Calculated properties

Compound  Symmetry  System  Functional  Remark  Result  experiment
lead ferrotantalate  P4/mmm, #123  (110) biaxial strain, ε = -2.4%  DFT-PBEsol  not the ground state; doubtful  reflectance at 589 nm 21.08 %; real part of the complex refractive index at 589 nm 2.563; imaginary refractive index (589 nm) 0.544; real part of the complex refractive index at 193 nm 2.088; imaginary refractive index (193 nm) 1.919  -
Nb$_5$W$_4$  I4/mmm, #139  (001) biaxial strain, ε = -0.5%  DFT-PBEsol  -  density of electronic states g(E) within roughly 0.2 eV on either side of the Fermi level 0.747 states/eV per atom; energy difference ΔE with respect to the unstrained lattice 1.395 meV/atom; mean in-plane stress σ$_∥$ (positive = tensile) -2.058 GPa  -
potassium gold(III) chloride  P2$_1$/c, #14  -  DFT-PBEsol  -  calculated bandgap energy 1.34 eV  -
Lu$_2$AsTe  P6$_3$/mmc, #194  -  HSE12  -  density of electronic states g(E) within roughly 0.2 eV on either side of the Fermi level 0.338 states/eV per atom  -
FeCo$_3$Ni$_3$  Cm, #8  -  MACE-MPA-0 (machine-learned potential)  -  lowest q = 0 optical phonon frequency ν$_{opt}$ (minus sign if imaginary) 120.5 1/cm  -
EuNi$_2$In$_2$  C2/m, #12  -  LDA+U  -  density of electronic states g(E) within roughly 0.2 eV on either side of the Fermi level 0.641 states/eV per atom; electron spin polarization in an energy window around E$_F$ 4.62 %; maximum local spin moment 6.738 μB  -
TaNb$_3$AsP$_3$  Cm, #8  under 5 GPa  DFT (LDA)  -  density of electronic states g(E) within roughly 0.2 eV on either side of the Fermi level 0.143 states/eV per atom  -
vanadium(II) selenide  P6$_3$/mmc, #194  (0001) biaxial strain, ε = +2%  PET-OMat-S (machine-learned potential)  not the ground state  cell volume per atom 18.5 Å3/atom  unstrained VSe (P63/mmc): volume = 16.59 Å³/atom (diffraction)
C14H16N2Se6  P-1  at 4 GPa  rVV10  -  conduction-band effective mass 1.56 mₑ  -
PbLa$_2$Nb$_2$O$_9$  I4/mmm, #139  -  LAK  -  harmonic mean of the directional hole effective masses 0.988 mₑ  -
Ir5Ni  Cmmm  -  DFT-PBEsol  -  θ$_D$ from elastic constants 422.6 K  -
MgHg$_3$STe$_3$  Pmm2, #25  -  DFT-HSE06  -  calculated lowest direct band-gap energy E$_{dir}$ 0.541 eV  -
HfTi3O8  Immm  -0.8% uniaxial strain along [100]  PET-MAD-S 1.6 (machine-learned potential)  -  energy difference ΔE with respect to the unstrained lattice 0.855 meV/atom; uniaxial stress (+ tensile, − compressive) -3.113 GPa  -
TiSnPtSe$_6$  P3m1, #156  uniaxially strained by +2% along [1$\bar{1}$00]  r2SCAN+D3(BJ)  -  density of electronic states g(E) within roughly 0.2 eV on either side of the Fermi level 0.157 states/eV per atom; energy difference ΔE with respect to the unstrained lattice 3.226 meV/atom; uniaxial stress (+ tensile, − compressive) 2.245 GPa  -
TaPt6Sn  P4/mmm  -4.5% biaxial strain in the (001) plane  DFT-PBEsol  -  calculated bandgap energy 0.00 eV  -
Pb4HgS3Se2  I4/mmm  -  DFT-PBEsol  -  cell volume per atom 26.0 Å3/atom  -
K$_2$SnSeTe  P2$_1$/m, #11  -  MS2  -  cell volume per atom 39.0 Å3/atom  -
C$_7$H$_8$Cl$_2$O$_4$  C2, #5  under 4 GPa  HSE06+D3  -  conduction-band effective mass 3.80 mₑ  -
AuTaBr6  R-3  at 8 GPa  DFT-r2SCAN  -  cell volume per atom 24.1 Å3/atom  -
KUF6  R-3  -  DFT-HSE06  -  calculated bandgap energy 4.37 eV  -
Hf$_2$W$_7$  P$\bar{3}$m1, #164  (0001) biaxial strain, ε = -1%  DFT-r2SCAN  -  cell volume per atom 16.6 Å3/atom  -
CH$_7$P$_7$O$_4$  Pc, #7  -  HISS  -  conduction-band effective mass 2.46 mₑ  -
RbAuF$_6$  R$\bar{3}$, #148  (0001) biaxial strain, ε = -0.5%  DFT-HSE06  -  cell volume per atom 16.9 Å3/atom  -
TlInS  C2/m  -  DFT-r2SCAN  -  density of electronic states g(E) within roughly 0.2 eV on either side of the Fermi level 0.113 states/eV per atom  -
TaTi$_2$S$_2$Se$_4$  P3m1, #156  -  r2SCAN+D3(BJ)  -  cell volume per atom 21.8 Å3/atom  -
MoRh$_3$Co$_2$  P$\bar{6}$m2, #187  -  PBEsol+SOC  -  magnetic moment per atom 0.70 μB per atom  -
CsNiRhCl6  P-31m  -  MACE-MPA-0 (machine-learned potential)  -  cell volume per atom 30.5 Å3/atom  -
V2Nb2C3  C2/m  -  DFT-r2SCAN  -  average V-site bond length (5 nearest neighbors) 2.089 angstrom  -
InAlPAs  Cm, #8  -  HSE06@PBE  -  calculated bandgap energy 1.77 eV  -
V$_4$W$_4$Sn  Imm2, #44  under 4 GPa  DFT-r2SCAN  -  unit-cell edge length a 3.128 angstrom; lattice constant b 9.270 angstrom; unit-cell parameter c 9.345 angstrom; ρ$_{calc}$ 12.97 g/cc; nearest-neighbor distance averaged over all atoms 2.601 angstrom; shortest Sn–X distance (X in the first shell) 2.739 angstrom  -
MgCd$_2$Te$_3$  Cc, #9  uniaxially strained by +1% along [010]  DFT-HSE06  -  unit-cell edge length a 7.957 angstrom; lattice constant b 13.98 angstrom; unit-cell parameter c 7.964 angstrom; ρ$_{calc}$ 5.015 g/cc; nearest-neighbor distance averaged over all atoms 2.812 angstrom; shortest Cd–X distance (X in the first shell) 2.841 angstrom  -
LiCu$_3$  Pm$\bar{3}$m, #221  lattice fixed to that of AuCu$_3$  WC  -  density of electronic states g(E) within roughly 0.2 eV on either side of the Fermi level 0.329 states/eV per atom; Hill shear modulus 26.55 GPa; Young's modulus E in the Hill approximation 68.81 GPa; elastic constant C$_{11}$ 71.02 GPa; elastic constant C$_{12}$ 48.79 GPa; elastic constant C$_{44}$ 46.92 GPa  -